First-principles data

Compound & Space group & System & Theory & Remark & Result & measured \\
\hline
Ba3CdF8 & Pm & +2.4% uniaxial strain along [100], other dimensions held & HSE06@PBE & - & computed band gap E_g 6.88 eV & - \\
ordered W₀.₇₅Mo₀.₂₅Se₂ & Pmm2 & - & optB88-vdW & - & harmonic average of the effective mass of holes over crystal directions 0.907 m₀ & - \\
LiNi₂Sn & Fm-3m & - & MACE-MPA-0 (machine-learned potential) & - & bulk modulus B_0 112 GPa & - \\
SrMg2Bi2 & P-3m1 & -1.2% uniaxial strain along [11-20] & PBEsol & - & energy relative to the unstrained structure 0.877 meV per atom; uniaxial stress σ (positive in tension) -0.690 GPa & - \\
SnO₂ & P4₂/nmc & - & AM05 & doubtful: the cell is unstable against strain in DFT & elastic stiffness c11 269.0 GPa; elastic stiffness c12 239.5 GPa; elastic stiffness c13 85.55 GPa; elastic stiffness c33 240.1 GPa; elastic stiffness c44 -0.23 GPa & - \\
ordered PbSn₀.₇₅Ge₀.₂₅ & P-43m & - & MACE-MPA-0 (machine-learned potential) & without LO-TO splitting & top zone-centre optical mode 144 cm-1 & - \\
B20 RuGe & P213 & - & PBEsol & - & T_m 1642 K & melting point = 1783 K (differential thermal analysis) \\
h-BN & P63/mmc & -1.5% uniaxial strain along [1-100] & rev-vdW-DF2 & - & energy relative to the unstrained structure 5.411 meV per atom; uniaxial stress σ (positive in tension) -12.78 GPa & - \\
LuInAsCl & - & 2D sheet & PET-MAD-S 1.6+D3(BJ) (machine-learned potential) & - & mean in-plane stiffness (2D Young's modulus) 50.30 N/m & - \\
ordered Na₀.₅Li₀.₅NbO₃ & R3 & +1.5% (11-20) biaxial strain, out-of-plane dimension fixed & HSE06@PBE & - & computed E_g^dir 5.017 eV & - \\
Mo3ReS8 & P-6m2 & -4.5% uniaxial strain along [1-100] & GFN1-xTB (tight binding) & doubtful: it relaxed to a cell whose proportions differ from the given one's by over 8% & near-Fermi-level density of states (DOS, window half-width ≈ 0.4 eV) 0.207 states/eV per atom; energy relative to the unstrained structure 13.27 meV per atom; uniaxial stress σ (positive in tension) -5.472 GPa & - \\
cinnabar HgTe & - & -2.25% axial strain along [1-100] at fixed cross-section & PBEsol & - & average nearest-neighbour interatomic distance 2.743 angstrom; minimum first-shell coordination distance d_min of Hg 2.741 angstrom; maximum first-shell bond length around mercury 3.088 angstrom & - \\
ScLuTa2O8 & P2 & +1.5% uniaxial strain along [001] & PBEsol & - & computed E_g^dir 3.886 eV & - \\
Cd₂ZnTe₃ & P3m1 & biaxially strained by -1.2% in the (0001) plane & HSE06@PBE & - & computed band gap E_g 1.28 eV & - \\
IrIn2 & Fddd & +1.6% biaxial strain in the (010) plane & PBE & - & volume 20.9 Å^3/atom & - \\
Nb₇Co₆ & R-3m & +1% [0001] uniaxial strain & PBEsol & - & near-Fermi-level density of states (DOS, window half-width ≈ 0.4 eV) 1.085 states/eV per atom; energy relative to the unstrained structure 1.229 meV per atom; uniaxial stress σ (positive in tension) 2.861 GPa & - \\
MnFeCo₃Pd₃ & R-3m & - & PBEsol & - & near-Fermi-level density of states (DOS, window half-width ≈ 0.2 eV) 0.962 states/eV per atom; spin polarisation of the electronic states near the Fermi level -55.18 %; maximum spin magnetic moment on a single atom 3.319 Bohr magnetons & - \\
Ni₆BSi₂ & P-62m & biaxially strained by +0.8% in the (10-10) plane & LDA & - & computed band gap E_g 0.00 eV & - \\
RbNaCuBr₄ & I-4m2 & - & LDA & - & near-Fermi-level density of states (DOS, window half-width ≈ 0.2 eV) 0.437 states/eV per atom; maximum spin magnetic moment on a single atom 0.000 Bohr magnetons & - \\
Pd2Si & P-62m & - & PBEsol & - & near-Fermi-level density of states (DOS, window half-width ≈ 0.2 eV) 0.205 states/eV per atom & - \\
YAlSc₈Ga₂N₁₂ & C2/m & - & r2SCAN & - & heat of formation -1.70 eV per atom & - \\
Pb₂ZrSnSe₆ & Cm & shear strain of +0.75% between the [100] and [010] directions & PBEsol & - & effective mass of electrons 0.51 m₀ & - \\
rock-salt ScS & - & biaxially strained by +1.5% in the (110) plane & r2SCAN & - & minimum optical phonon frequency ω_min at the Γ point (imaginary modes negative) 285.0 cm-1 & - \\
Ge & Cmcm & - & GFN1-xTB (tight binding) & without LO-TO splitting & top zone-centre optical mode 239 cm-1 & Ge (Fd-3m): highest zone-centre phonon = 300 cm⁻¹ (at room temperature, by Raman spectroscopy, on intrinsic Ge) \\